DFT results

PBEsol run on AlNaSi (P6̄m2) finished: volume = 23.4 Å³ per atom [measured: AlNaSi (P4/nmm): volume = 21.03 Å³/atom (diffraction)]
SCAN+rVV10 run on GeLa₂Y (P4/mmm) finished: volume = 27.4 Å³ per atom
SevenNet-0 (machine-learned potential) run on Mo₃NiRu₂ (P6̄m2) finished: volume = 14.4 Å³ per atom
SevenNet-0 (machine-learned potential) run on Be₆CdS₇ (R3m) finished: volume = 15.8 Å³ per atom
rev-vdW-DF2 run on LiCu3TiTe4 (P-43m) finished: volume = 25.5 Å³ per atom
PBEsol run on In₂N₇Sc₃Y₂ (R3m), -3% equibiaxial strain in (0001) finished: volume = 11.9 Å³ per atom
rVV10 run on OSn (Pca2₁) finished: volume = 20.2 Å³ per atom [measured: OSn (P4/nmm): volume = 18.13 Å³/atom (296 K, diffraction)]
SG4 run on ε-NTi₂ (P4₂/mnm) finished: volume = 12.0 Å³ per atom [measured: volume = 12.37 Å³/atom (diffraction)]
r²SCAN+SOC run on PbSe₂Sn (P4/mmm), +1.6% equibiaxial strain in (001) finished: volume = 29.0 Å³ per atom
AM05 run on As₃Ga₂In₄P₃ (P3m1) finished: volume = 25.1 Å³ per atom
BEEF-vdW run on V6Mo3Al2Zn (Immm) finished: volume = 14.3 Å³ per atom
WC run on CaPdRhP2 (I-4m2) finished: volume = 15.9 Å³ per atom